Simulation summary

CaZrSe₂ [#166]
functional: DFT (r2SCAN)
formation energy: -1.72 eV/atom

orthorhombic iron disulfide, temperature: 600, doping: 21
functional: r2SCAN with spin-orbit coupling
peak power factor with electrons at 600 K for 10 fs: 116.2 μW/(cm K²)
peak power factor with electrons at 600 K for 10 fs along the best axis: 141.6 μW/(cm K²)
conductivity mass with 10²¹ holes per cm³ at 600 K: 1.93 mₑ
peak power factor with holes at 600 K for 10 fs: 65.8 μW/(cm K²)
peak power factor with holes at 600 K for 10 fs along the best axis: 88.2 μW/(cm K²)

Li₂Zr₅S₈ [#12]
functional: DFT (r2SCAN)
formation energy: -1.78 eV/atom

Hg₃(SO₄)S₂ [#8]
functional: rev-vdW-DF2
energy above competing phases: 11 meV/atom

Na₂SiN₂ [#72]
functional: DFT (r2SCAN)
cohesive energy: 4.03 eV/atom

barium hexafluoroplumbate (BaPbF₆) [#67]
functional: r2SCAN+rVV10
volume: 15.0 Å³/atom
observed: BaPbF6 (R-3m): volume 15.08 Å³/atom (diffraction)

tungsten diphosphide (WP₂) [#36]
functional: DFT (r2SCAN)
net magnetic moment: 0.00 μB/atom

Ti₂₈Al₁₆N₁₇ [#156]
functional: r2SCAN, from the Fermi surface
mean plasma frequency: 3.06 eV